1. orthorhombic SnCaO3, Se substitutional on O (next to 2 Ca and 2 Sn), sublattice concentration 1/24: PBE0-1/3 theoretical largest gap near EF 4.478 eV, theoretical energy gap between occupied and unoccupied states 4.478 eV [measured: undoped SnCaO3 (perovskite, Pnma): optical gap = 4.44 eV]
2. SrSiO3 (Pm-3m), Pb substituting for Sr, 1 in 8: DD-PBE0 theoretical largest gap near EF 5.338 eV, theoretical energy gap between occupied and unoccupied states 5.338 eV
3. K2CuVS4 (Fddd), P substituting for S, 1 in 16: PBE0 theoretical largest gap near EF 1.851 eV, theoretical energy gap between occupied and unoccupied states 1.851 eV, total magnetization of the cell 1 Bohr magnetons, largest atomic spin magnetic moment 0.347 Bohr magnetons
4. tetragonal TiHf2SiO8 (I-4m2), In substitutional on Si, sublattice concentration 1/4: HSEsol theoretical largest gap near EF 5.219 eV, theoretical energy gap between occupied and unoccupied states 0.000 eV, total magnetization of the cell 1 Bohr magnetons, largest atomic spin magnetic moment 0.118 Bohr magnetons
5. monoclinic ordered InP0.625Sb0.375 (Pm), neutral Sb on the In site (site 6 of 8), supercell size: 32 atoms: revPBE0+SOC theoretical largest gap near EF 0.904 eV, theoretical energy gap between occupied and unoccupied states 0.904 eV
6. rhombohedral Al3In2P3Sb2 (R3m): HSEsol theoretical largest gap near EF 0.347 eV, theoretical energy gap between occupied and unoccupied states 0.347 eV
7. monoclinic ordered Cd0.25Zn0.75O (Pm): PBEsol theoretical largest gap near EF 0.248 eV, theoretical energy gap between occupied and unoccupied states 0.248 eV [measured: Cd0.25Zn0.75O (alloy, P63mc): band gap = 2.46 eV (film, near-band-edge luminescence)]
8. monoclinic AgNCO (P21/m), Pd substitutional on Ag, sublattice concentration 1/8: rVV10 theoretical largest gap near EF 2.093 eV, theoretical energy gap between occupied and unoccupied states 0.380 eV
9. PbCd5S3Se3 (Cm), neutral Se vacancy (site 3 of 3), 36-atom cell: HSE06 theoretical largest gap near EF 1.628 eV, theoretical energy gap between occupied and unoccupied states 1.628 eV
10. hexagonal sodium selenide NaSe (P63/mmc): mBEEF theoretical largest gap near EF 1.193 eV, theoretical energy gap between occupied and unoccupied states 1.193 eV
11. hexagonal Mg3BN3 (P63/mmc), Se substitutional on Mg (3-fold site), sublattice concentration 1/24: GW (G0W0@PBEsol) theoretical largest gap near EF 1.358 eV, theoretical energy gap between occupied and unoccupied states 1.358 eV
12. orthorhombic SrHN (Cmcm), S substitutional on N, sublattice concentration 1/16: HSE12 theoretical largest gap near EF 1.991 eV, theoretical energy gap between occupied and unoccupied states 1.991 eV, total magnetization of the cell 1 Bohr magnetons, largest atomic spin magnetic moment 0.321 Bohr magnetons